Simulation summary

In$_2$Te$_3$ (indium(III) telluride) (R$\bar{3}$c, no. 167)
functional: AM05
remark: doubtful: it includes the strain energy of another functional's geometry
formation enthalpy: -0.20 eV/atom
experimental value: In2Te3 (F-43m): formation enthalpy = -191.7 kJ/mol, or -0.3974 eV/atom

LuCoSi (P4/nmm)
functional: PBEsol
mean atomic volume: 15.8 Å³/atom

CaB2SiO6 (R-3)
functional: HSE06+BSE
binding energy of the first direct exciton: 1.434 eV
lowest dipole-allowed exciton energy: 7.026 eV
n(589 nm) with excitonic effects: 1.783

NaO$_4$PPt (I4/mcm, no. 140)
functional: r2SCAN+D3(BJ)-ATM
mean atomic volume: 14.2 Å³/atom

MgPt$_2$Y (Fm$\bar{3}$m, no. 225)
functional: SCAN
mean atomic volume: 18.2 Å³/atom

F$_7$KLu$_2$ (Cmmm, no. 65)
functional: SevenNet-0 (machine-learned potential)
formation enthalpy: -3.92 eV/atom

CuGa$_4$InSe$_8$ (P$\bar{4}$2m, no. 111)
functional: PBEsol
calculated smallest direct gap: 0.411 eV

MoAs$_2$ (molybdenum diarsenide) (C2/m, no. 12), -1.6% biaxial strain in the (001) plane
functional: PBEsol
mean atomic volume: 16.2 Å³/atom
experimental value: unstrained MoAs2 (C2): volume = 16.77 Å³/atom (diffraction)